[GLLB-SC] trigonal TiO2 (No. 154), +1.6% uniaxial deformation along [1-100], cell otherwise fixed (remark: doubtful): orientationally averaged effective hole mass (harmonic average) = 2.048 m0 [measured: unstrained TiO2 (anatase, I41/amd): hole mass = 0.8 m_e (298 K)]
[DFT-PBEsol] EuPdCdCu (F-43m): volume = 19.1 Å³ per atom
[DFT-PBEsol] rhombohedral Ga2TeSe (No. 166), +2% (11-20) biaxial strain: density of electronic states g(E) within roughly 0.2 eV on either side of the Fermi level = 0.418 states/eV per atom, strain energy = 5.573 meV per atom, mean in-plane stress σ∥ (positive = tensile) = 2.018 GPa
[DFT-PBEsol] orthorhombic Pd2Ge (No. 62): volume = 14.9 Å³ per atom
[Stillinger-Weber (force field)] trigonal Zn5CdS3Te3 (No. 156): Voigt–Reuss–Hill shear modulus = 32.09 GPa, Young's modulus (Voigt–Reuss–Hill average) = 85.89 GPa, elastic stiffness c11 = 154.8 GPa, elastic stiffness c12 = 78.74 GPa, elastic stiffness c13 = 58.75 GPa, elastic stiffness c33 = 111.7 GPa
[PET-OMAD-S (machine-learned potential)] RuSi (Fm-3m): volume = 14.0 Å³ per atom
[PET-MAD-S 1.6 (machine-learned potential)] monoclinic Al6TiTa (No. 12): formation energy = -0.41 eV atom⁻¹
[DFT-PBEsol] Y5Al3N8 (C2/m), on the lattice of Sc5Al3N8: density of electronic states g(E) within roughly 0.4 eV on either side of the Fermi level = 0.079 states/eV per atom
[PBE0] BaSrTi2O6 (R3m): theoretical direct band gap = 4.275 eV [measured: BaSrTi2O6 (alloy, Pm-3m): smallest direct gap = 3.96 eV (film, optical transmittance)]
[vdW-DF] Ge2Mn2O5 (P-3m1): magnetic moment = 0.64 Bohr magnetons per atom
[PBE+D3] monoclinic Al2GaInO6 (No. 8), uniaxial strain ε = -1% along [100]: theoretical VBM–CBM gap = 2.21 eV
[DFT-PBE] Pt7Cu (Fm-3m): formation energy = -0.07 eV atom⁻¹
[HSE06@PBE] orthorhombic Zr2MgO5 (No. 63), (001) in-plane biaxial strain of +1.5%, no out-of-plane cell relaxation: theoretical VBM–CBM gap = 6.31 eV
[r2SCAN+rVV10] cubic SnFe2PbO6 (No. 225): density of electronic states g(E) within roughly 0.2 eV on either side of the Fermi level = 0.288 states/eV per atom, spin polarization around the Fermi energy = 19.26 %, max. atomic spin moment ms = 3.336 Bohr magnetons
[DFT (LDA)] orthorhombic NbAlO4 (No. 65), uniaxial strain ε = +3% along [001]: softest optical mode frequency at q = 0 (negative if unstable) = -78.91 cm^-1, average electronic part of the relative permittivity = 5.165, long-wavelength index of refraction (isotropic average) = 2.273
[TPSS] Au (Fm-3m), at 4 GPa: volume = 17.1 Å³ per atom [measured: Au (Fm-3m) at ambient pressure: volume = 16.96 Å³/atom (diffraction)]